Calculated properties

Ga4ZnMn5 in P4/mmm was studied in HSE06, where its calculated band gap equals 0.00 eV. Cu7Pt5 in C2/m was studied in HSE06, where its calculated band gap equals 0.00 eV. Within OFR2, SnTiS4 in P2_1/c is found to have a calculated band gap of 0.00 eV. The (11-20) surface of Ga5N2As2Sb in R3m (7.4 Å film) was studied in PBEsol, where its calculated band gap equals 1.03 eV. The (110) surface of ZnCaBa in C2/m (8.5 Å thick film) was studied in SCAN+rVV10, where its calculated band gap equals 0.00 eV. Within HSE06, the (110) surface of AlNiSc2 in P4/mmm (4.5 Å thick film) is found to have a calculated band gap of 0.00 eV. A 2D form of ordered GeS0.25Se0.75 in P2_1/m (3-layer) was studied in sX-LDA, where its calculated band gap equals 1.46 eV. In experiments on GeS0.25Se0.75 (alloy, Pnma), the band gap is 1.27 eV (nanostructure, diffuse reflectance). Cs2IrBr5 in P4/mmm was studied in r2SCAN, where its calculated band gap equals 0.00 eV. A 2D form of silicon monotelluride (SiTe) in C2 (3-layer) was studied in HSEsol, where its calculated band gap equals 0.89 eV. When bulk SiTe (amorphous) is measured, the optical gap is 1.24 eV (mobility edge to mobility edge transition, pump-probe reflectivity). The (100) surface of PdLaGeN in P4/nmm (3.9 Å thick film) was studied in PBEsol, where its calculated band gap equals 0.00 eV. Within r2SCAN, the (100) surface of La5NS4 in R-3m (13.6 Å thick film) is found to have a calculated band gap of 0.00 eV. Within LDA, the (100) surface of Co4ZrGe6 in I-42m (9.2 Å thick film) is found to have a calculated band gap of 0.00 eV. Within optB88-vdW, ordered ZrSiTe0.5Se0.5 in P4mm is found to have a calculated band gap of 0.00 eV. The (110) surface of AuRuTa in I4mm (4.7 Å thick film) was studied in HSE06, where its calculated band gap equals 0.00 eV. The (11-20) surface of AlTaN2 in P3m1 (9.3 Å thick film) was studied in AM05, where its calculated band gap equals 0.00 eV. Within B3LYP, Sn4SeS3C4N4F4 in Pm is found to have a calculated band gap of 3.86 eV.